Benchmark for τ-phase U2Co21B6

Volume. Calculations give 10.14 Å³/atom with r²SCAN. In the lab it is 10.19 Å³/atom (diffraction).